DFT results

rigid-ion Morse (force field) run on BaCaTi2O6 [Fm-3m], +0.75% biaxial strain in the (111) plane finished: V/N = 12.3 Å^3/atom
LDA run on TiOF2 [P4/mmm], at 3 GPa finished: V/N = 13.3 Å^3/atom
PBEsol run on PtSn4 [Ccce] finished: V/N = 23.5 Å^3/atom; vs experiment: volume = 23.39 Å³/atom (diffraction)
PBEsol run on Cs4LiFeBr8 [P4/mmm], (001)-plane biaxial strain: +4.5% finished: V/N = 44.9 Å^3/atom
CHGNet 0.3.0 (machine-learned potential) run on TiFe3O6 [R3] finished: V/N = 10.7 Å^3/atom
PBE run on Mg2Cd [Fm-3m] finished: V/N = 25.5 Å^3/atom
PBEsol+D3(BJ) run on Mg3ZnSn2O8 [R-3m] finished: V/N = 11.2 Å^3/atom
PBE run on ZrTiNbN3 [Imm2], (001)-plane biaxial strain: -0.8% finished: V/N = 10.8 Å^3/atom
PBE run on Au2Ni3Sn2 [Cm] finished: V/N = 17.0 Å^3/atom
SevenNet-l3i5 (machine-learned potential) run on AgCdO2 [R-3m] finished: V/N = 13.5 Å^3/atom
PBE run on Nb4Se3 [R-3m] finished: V/N = 18.9 Å^3/atom
PBE run on In2PAs [Cm] finished: V/N = 28.0 Å^3/atom
optB88-vdW run on zinc-blende Si0.5Ge0.5 finished: V/N = 22.2 Å^3/atom
r²SCAN run on TaAs [I41md] finished: V/N = 17.4 Å^3/atom
MACE-MPA-0 (machine-learned potential) run on zinc-blende Sn0.5Ge0.5 finished: V/N = 28.5 Å^3/atom
PBEsol run on CuPt7 [Fm-3m], under uniaxial strain of -1% in the [110] direction finished: V/N = 14.6 Å^3/atom; vs experiment: unstrained CuPt7 (Fm-3m): volume = 14.77 Å³/atom (diffraction)
MACE-MPA-0 (machine-learned potential) run on TaWIr2 [P4/mmm] finished: V/N = 15.5 Å^3/atom
PBEsol run on wurtzite ZnTe [P63mc] finished: V/N = 28.0 Å^3/atom; vs experiment: volume = 27.59 Å³/atom (diffraction)
PBEsol run on cubic RbCdF3 [Pm-3m] finished: V/N = 17.3 Å^3/atom
GFN1-xTB (tight binding) run on GaB3N2P2 [Pmm2] (remark: doubtful: it relaxed to a cell whose proportions differ from the given one's by over 8%) finished: V/N = 15.3 Å^3/atom
PBEsol run on HgBa2CuO4 [P4/mmm], under uniaxial strain of +0.5% in the [100] direction finished: V/N = 17.9 Å^3/atom
PBEsol run on LiNCO [R3m] finished: V/N = 10.7 Å^3/atom
optB88-vdW run on NbTiMoN3 [Amm2], (001)-plane biaxial strain: -0.8% finished: V/N = 10.2 Å^3/atom
PBEsol run on Zr2MoNb2N5 [R3m] finished: V/N = 10.8 Å^3/atom